Computed values

Within r2SCAN meta-GGA, Sc<sub>12</sub>Ni<sub>6</sub>Al intermetallic (space group Im-3, No. 204) (remark: the magnetic order is undecided) is found to have a maximum on-site magnetic moment of 0.06 μ_B, a net magnetization of 0.07 T, a modulus of the electron spin polarization P(E<sub>F</sub>) of 28 % and an energy by which FM order is favored over the best competing order of 2 meV per magnetic atom. MgCa<sub>2</sub>BaSi<sub>2</sub>O<sub>8</sub> (space group P-3, No. 147) was studied in r2SCAN meta-GGA, where its atomic volume equals 12.4 Å³/atom. In experiments on it, the volume is 12.38 Å³/atom (diffraction). Within an optimally tuned hybrid (PBE-based, with a spin-orbit correction), Ga<sub>2</sub>GeTe (space group I-42d, No. 122) is found to have a theoretical band gap indirectness (E<sub>dir</sub> − E<sub>g</sub>) from the optimally tuned hybrid of 0.00 eV. Within r2SCAN+rVV10, orthorhombic calcium zirconium oxide is found to have a magnetization M of 0.00 Bohr magnetons per atom. Within rev-vdW-DF2, Ta<sub>3</sub>Te<sub>2</sub> (tantalum telluride) (space group I4/mmm, No. 139) is found to have an atomic volume of 22.4 Å³/atom. Within r2SCAN+rVV10, Ba<sub>3</sub>ZnO<sub>4</sub> (barium zinc oxide) (space group Pnma, No. 62) is found to have an atomic volume of 17.5 Å³/atom. Within r2SCAN, for the best-conducting or the mean polarisation, NiCu<sub>7</sub> intermetallic (space group Fm-3m, No. 225) (remark: above a zero of ε1 at 4.66 eV that is too damped to count) is found to have a ħω_p of the lowest plasmon (most conductive polarisation or polarisation average) of 10.49 eV. B2 RhAl (space group Pm-3m) was studied in r2SCAN meta-GGA, where its magnetization M equals 0.00 Bohr magnetons per atom.